Simulation summary

With evGW0 from r²SCAN, we obtain for orthorhombic NbVO5 (niobium vanadium oxide) (Pnma, no. 62) a smallest direct gap from eigenvalue self-consistent GW0 of 3.88 eV.
Calculations on AlTe (C2/m) with evGW0 from r²SCAN yield a smallest direct gap from eigenvalue self-consistent GW0 of 2.87 eV.
Calculations on zircon-type ScAsO4 (I41/amd) with evGW0 from r²SCAN yield a smallest direct gap from eigenvalue self-consistent GW0 of 7.30 eV.
With evGW0 from r²SCAN, we obtain for rhombohedral F8 Te1 Xe1 (R-3, no. 148) a smallest direct gap from eigenvalue self-consistent GW0 of 8.37 eV.
With evGW0 from r²SCAN, we obtain for ilmenite-type MgGeO3 a smallest direct gap from eigenvalue self-consistent GW0 of 7.44 eV. In the lab, MgGeO3 (Pbca) shows an optical gap of 5.68 eV (polycrystal, 295 K, diffuse reflectance).
Calculations on cubic K2Sn2O3 with evGW0 from r²SCAN yield a smallest direct gap from eigenvalue self-consistent GW0 of 2.66 eV.
Calculations on rhombohedral La6YBiO12 (lanthanum yttrium bismuth oxide) (R-3, no. 148) with evGW0 from r²SCAN yield a smallest direct gap from eigenvalue self-consistent GW0 of 5.23 eV.
With evGW0 from r²SCAN, we obtain for tetragonal ordered MgSe0.5S0.5 (I-42d, no. 122) a smallest direct gap from eigenvalue self-consistent GW0 of 5.19 eV.
Calculations on Ga2SbP (I-42d) with evGW0 from r²SCAN yield a smallest direct gap from eigenvalue self-consistent GW0 of 1.80 eV.
Calculations on GaAl3N4 (Pmn21) with evGW0 from r²SCAN yield a smallest direct gap from eigenvalue self-consistent GW0 of 5.79 eV. In the lab, Al0.75Ga0.25N (alloy, wurtzite, P63mc) shows a band gap of 5.25 eV (film, 300 K, deep-UV photoluminescence).
Calculations on monoclinic Ge3 O16 Si1 Zn8 (P2, no. 3) with evGW0 from r²SCAN yield a smallest direct gap from eigenvalue self-consistent GW0 of 4.84 eV.
With evGW0 from r²SCAN, we obtain for GeSi (P3112) a smallest direct gap from eigenvalue self-consistent GW0 of 2.44 eV.
Calculations on monoclinic Al6 Ga5 Li11 Mg2 O24 (C2/m, no. 12) with evGW0 from r²SCAN yield a smallest direct gap from eigenvalue self-consistent GW0 of 8.44 eV.
Calculations on monoclinic Be2 Ge1 N4 Si1 (Pc, no. 7) with evGW0 from r²SCAN yield a smallest direct gap from eigenvalue self-consistent GW0 of 6.91 eV.
With evGW0 from r²SCAN, we obtain for nitronium nitrate (N2O5) (P63/mmc, no. 194) a smallest direct gap from eigenvalue self-consistent GW0 of 6.29 eV.
With evGW0 from r²SCAN, we obtain for rhombohedral Al1 B2 In1 O6 (R-3, no. 148) a smallest direct gap from eigenvalue self-consistent GW0 of 7.49 eV.